* CdZn₂O₃ (P6₃mc), +2.4% uniaxial strain parallel to [0001]: DFT (PBEsol) frequency of the lowest Γ-point optical mode (negative values denote imaginary frequencies) 30.77 1/cm
* cubic perovskite KTaO₃, biaxial ε∥ = +1.6%, (001) plane: revPBE calculated direct band gap 2.775 eV; vs measured: unstrained KTaO3 (Pm-3m): smallest direct gap = 4.35 eV (single crystal, spectroscopic ellipsometry)
* Ca₂TiRuO₆ (Pmm2): DFT-LDA (remark: doubtful) magnetic moment per atom 0.01 μ_B/atom
* BiVC₂ (P6₃mc), biaxial ε∥ = -1.2%, (0001) plane: DFT (PBE) (remark: doubtful: the gap is so narrow that the bands may be crossed or inverted) calculated bandgap 0.11 eV
* TiW (Pm-3m): DFT (PBE) (remark: without LO-TO splitting) highest phonon wavenumber at q = 0 (without LO–TO splitting) 239 1/cm
* gamma-P₃N₅, biaxial ε∥ = +1.2%, (001) plane: DFT (PBEsol) electron band mass 0.77 m_e
* K2NiF4-type Rb₂ZnF₄: DFT (PBEsol) (remark: doubtful) hole conductivity effective mass (directional harmonic mean) 1.234 m_e
* ordered In₀.₂₅Ga₀.₂₅Al₀.₅P (Pm), under +6.75% shear between [001] and [100]: LAK total energy per atom referenced to zero strain 12.88 meV atom⁻¹, tangential stress 2.725 GPa